Calculated properties

formula & symmetry & system & functional & calculated band gap [eV] & measured \\
\hline
LaYO3 & P3m1 & - & revTPSS & 4.08 & - \\
Ag$_2$KPS$_4$ & #23 & - & HSE06@PBE & 2.32 & Ag2KPS4 (I-42m): band gap 2.92 eV (powder, optical absorption edge) \\
B2 CoAl & Pm-3m & (110) surface, 4.0 Å film & WC & 0.00 & bulk CoAl (Pm-3m): band gap 0 eV (metallic, no gap) \\
AuRbO$_2$ & #63 & - & GGA-PBEsol & 1.55 & - \\
ordered ZnS$_{0.5}$Se$_{0.5}$ (11$\bar{2}$0) surface & #160 & d$_{slab}$ = 3.9 Å & GLLB-SC & 4.62 & - \\
ZrNF (zirconium nitride fluoride) & #216 & (110) surface, d$_{slab}$ = 7.3 Å & AM05 & 3.21 & - \\
CdMg$_2$Cl$_6$ & #162 & - & LDA & 3.91 & - \\
SnBaS$_2$ (010) surface & #14 & d$_{slab}$ = 6.0 Å & GGA-PBEsol & 1.96 & bulk SnBaS2 (monoclinic, P21/c): band gap 2.4 eV \\